{"compound": "Ba2YCuO4", "space_group": "P4/mmm", "method": "r2SCAN meta-GGA", "calculated band gap [eV]": 2.17}
{"compound": "ZnLiNaS₂", "space_group": "P3m1", "method": "r2SCANh", "calculated band gap [eV]": 3.12, "observed": "ZnLiNaS2 (alloy, P-3m1): band gap 3.41 eV (UV-Vis transmission)"}